rhombohedral In3Al2As3Sb2 (R3m), +1.5% biaxial strain in the (10-10) plane by PBEsol+D3(BJ) => calculated VBM–CBM gap 0.00 eV
Ta2NbMo3 (P4/mmm) by HSEsol => calculated VBM–CBM gap 0.00 eV
cadmium germanium diphosphide chalcopyrite by HSE => calculated VBM–CBM gap 1.71 eV; vs measured: band gap = 1.8 eV
hexagonal In2GaAlO6 (P-6m2), +1.6% biaxial strain in the (0001) plane by DFT-LDA => calculated VBM–CBM gap 1.64 eV
monoclinic Ag2ZnGeS3Te (Cm), on the lattice of Ag2ZnSnS3Te by r²SCAN => calculated VBM–CBM gap 0.34 eV
tetragonal Al6PAs5 (P-4m2), at 1 GPa by GW (G0W0 from r²SCAN) => calculated VBM–CBM gap 2.16 eV
L21 TaCo2Al, -2.25% uniaxial strain along [110], other dimensions held by WC => calculated VBM–CBM gap 0.00 eV
trigonal ZrPd2P2 (P-3m1) by HSEsol => calculated VBM–CBM gap 0.00 eV